DFT results

With PBE+D3(BJ), we obtain for InP a calculated band-gap energy of 0.64 eV. As measured, it has a band gap of 1.42 eV (zincblende, 0 K).
With r2SCAN meta-GGA, we obtain for GeSi7C8 (space group P3m1) a hole eff. mass (directional harmonic avg.) of 0.598 mₑ.
With DFT (PBE), we obtain for In2GaAlN4 (space group Pm) a calculated band-gap energy of 0.57 eV.
With PET-OMat-S (machine-learned potential), we obtain for FeNi3 (space group R-3m) ((11-20) biaxial strain, ε = -0.5%) a strain energy E_s of 0.589 meV per atom and a half-trace of the in-plane stress tensor (compression negative) of -1.750 GPa.
With DFT (PBE), we obtain for WTa2GeSi4 (space group Pmm2) a formation energy from the elements of 0.05 eV atom⁻¹.
Calculations on a sheet of Sn2Ge2S4TeSe3 with HSE03 yield an E_vac − E_F of 5.67 eV.
Calculations on BiLiO3 (space group R-3c) with DFT (PBE) (remark: doubtful: it includes the strain energy of another functional's geometry) yield a formation energy from the elements of -1.11 eV atom⁻¹.
Calculations on Cu2MnO4 (space group Imma) with r2SCAN meta-GGA yield a maximum spin magnetic moment on a single atom of 3.710 μ_B.
Calculations on Co2RhRu (space group C2/m) ((100) biaxial strain, ε = -1%) with DFT (PBE) yield a mean atomic volume of 12.3 Å3/atom.
With r2SCAN+D3(BJ), we obtain for Al2SeS (space group R3m) a mean atomic volume of 23.2 Å3/atom.
Calculations on WS2 (space group P6_3/mmc) (uniaxially strained by +0.75% along [1-100]) with GFN1-xTB (tight binding) yield a mean atomic volume of 17.2 Å3/atom. In experiments on unstrained WS2 (P63/mmc), the volume is 17.68 Å³/atom (diffraction).
Calculations on Ni3FeB3 (space group Cc) with DFT (PBE) yield a formation energy from the elements of -0.25 eV atom⁻¹.
With AM05, we obtain for Sn2Pd3Ag3 (space group Pmm2) a mean atomic volume of 16.9 Å3/atom.
Calculations on Cs2Rb2PCl (space group R-3m) with PBE+D3(BJ) yield a K_0 of 10 GPa.
With DFT-LDA, we obtain for TaScCl8 (space group P2) (under +4.5% shear between [010] and [100]) a strain energy E_s of 1.977 meV per atom and a stress in shear of 0.614 GPa.
With PBE+D3(BJ), we obtain for TaZrS4 (space group P2/m) a mean atomic volume of 19.9 Å3/atom.
With GW (G₀W₀@PBE), we obtain for TiPtSi (space group F-43m) a calculated band-gap energy of 1.29 eV.
With DFT (PBEsol), we obtain for GeSi2 (space group C2/m) ((001) biaxial strain, ε = -1.5%) a strain energy E_s of 6.558 meV per atom and a half-trace of the in-plane stress tensor (compression negative) of -3.279 GPa.
Calculations on Al5Ni (space group Amm2) with EAM (force field) (remark: doubtful: it relaxed to a cell whose proportions differ from the given one's by over 8%) yield a G_VRH of 30.74 GPa and a Young's modulus E in the Hill approximation of 82.52 GPa.
Calculations on Nd2Ir2O7 (space group Fd-3m) (+1.5% biaxial strain in the (001) plane) with DFT (PBE) yield a calculated density of 9.107 g/cm^3, a nearest-neighbor distance averaged over all atoms of 2.102 Å, a shortest center-to-vertex distance in the Nd coordination polyhedron of 2.265 Å, a longest Nd–X distance (X = first-shell neighbor) of 2.552 Å and a strain along the (001) plane normal of -1.486 %.
Calculations on a two-dimensional crystal of Al2MgH8 (biaxially strained in plane by +0.5%) with LAK (remark: doubtful) yield an average electron effective mass of 0.54 mₑ.
Calculations on Chevrel-phase Mo6NdSe8 with DFT (PBEsol) yield a magnetic moment of 0.23 μB per atom.
With DFT (PBEsol), we obtain for SnZrHfO6 (space group P3m1) a hole eff. mass (directional harmonic avg.) of 0.983 mₑ.
With DFT-LDA, we obtain for Mn2CuAgP2 (space group Pmm2) an average DOS within approximately ±0.2 eV of the Fermi level of 0.373 states/eV per atom and a maximum spin magnetic moment on a single atom of 2.581 μ_B.
With r2SCAN meta-GGA, we obtain for Ru ((10-10) biaxial strain, ε = -0.75%) a mean atomic volume of 13.4 Å3/atom. Measurements on unstrained Ru (P63/mmc) find a volume of 13.57 Å³/atom (diffraction).
Calculations on beta-AuSe (space group C2/m) (started as C2/m (form 1)) with PBE+D3(BJ) yield a lattice constant a of 7.699 Å, a cell length b of 3.763 Å, a c of 6.537 Å, a calculated density of 10.28 g/cm^3, a nearest-neighbor distance averaged over all atoms of 2.494 Å and a β angle of the conventional unit cell of 109.7 degrees. In the lab, it shows a = 8.363 Å (powder X-ray diffraction, on the paper's own axes).
Calculations on PtS2 (space group P-3m1) ((0001) biaxial strain, ε = +2%) with PET-MAD-S 1.6+D3(BJ) (machine-learned potential) (remark: doubtful: it relaxed to a cell whose proportions differ from the given one's by over 8%) yield a mean atomic volume of 18.7 Å3/atom. When unstrained PtS2 (P-3m1) is measured, the volume is 18.26 Å³/atom (diffraction).
Calculations on Al4PAs2Sb (space group Pmm2) with PBE0@PBE yield a calculated band-gap energy of 2.07 eV.
With DFT (PBEsol), we obtain for Th2SbN2 (space group I4/mmm) (-3% biaxial strain in the (001) plane, other dimensions held) a minimum optical phonon frequency ω_min at the Γ point (imaginary modes negative) of 84.92 1/cm.
Calculations on Nb3Ge (space group Pm-3m) with PET-MAD-S 1.6 (machine-learned potential) yield a formation energy from the elements of -0.25 eV atom⁻¹.
With DFT (PBEsol), we obtain for PtLiF6 (space group R-3) ((0001) biaxial strain, ε = +1.5%) a c of 13.38 Å, a calculated density of 5.248 g/cm^3, a nearest-neighbor distance averaged over all atoms of 1.918 Å, a shortest center-to-vertex distance in the Pt coordination polyhedron of 1.905 Å, a longest Pt–X distance (X = first-shell neighbor) of 1.905 Å and a strain along the (0001) plane normal of -0.848 %. Experimentally, unstrained PtLiF6 (R-3) has a = 5.024, c = 13.623 Å.
Calculations on AlBN2 (space group Pmma) (at 4.5 GPa) with rev-vdW-DF2 yield a mean atomic volume of 10.5 Å3/atom.